[DFT (PBE)] altaite (PbTe): mean atomic volume = 35.4 Å³/atom; vs measured: volume 33.73 Å³/atom (diffraction)
[PET-OMat-S (machine-learned potential)] In2AlN2P [Pm]: mean atomic volume = 16.9 Å³/atom
[GFN1-xTB (tight binding)] Ti3HfCN3 [R3m]: mean atomic volume = 9.6 Å³/atom
[rev-vdW-DF2] ordered MoS₀.₅Se₁.₅ [P3m1, No. 156], +3% biaxial strain in the (0001) plane: mean atomic volume = 20.7 Å³/atom
[PBE+D3(BJ)] MoSnS₄ [P-6m2, No. 187]: mean atomic volume = 19.4 Å³/atom
[PET-OMat-S (machine-learned potential)] Be₃C₂Ge [P6₃/mmc, No. 194]: mean atomic volume = 9.0 Å³/atom
[DFT (LDA)] Sn [Pm-3m], at 0.5 GPa: mean atomic volume = 27.4 Å³/atom; vs measured: Sn (I41/amd) at ambient pressure: volume 27.06 Å³/atom (298 K, diffraction)
[PET-OMat-S (machine-learned potential)] SbB₃P₄ [R3m, No. 160], at 3 GPa: mean atomic volume = 14.4 Å³/atom
[PET-MAD-S 1.6 (machine-learned potential)] ordered Sc₀.₂₅In₀.₇₅N [P3m1, No. 156], +0.8% biaxial strain in the (0001) plane: mean atomic volume = 15.4 Å³/atom
[DFT (PBE)] Sb₃S₄ [P6₃/m, No. 176]: mean atomic volume = 25.7 Å³/atom
[DFT (LDA)] As [P4/mmm]: mean atomic volume = 19.2 Å³/atom; vs measured: As (R-3m): volume 21.33 Å³/atom (78 K, diffraction)
[DFT (PBEsol)] Bi₄NO₄Br [C2/m, No. 12], -1.5% uniaxial strain along [010]: mean atomic volume = 17.8 Å³/atom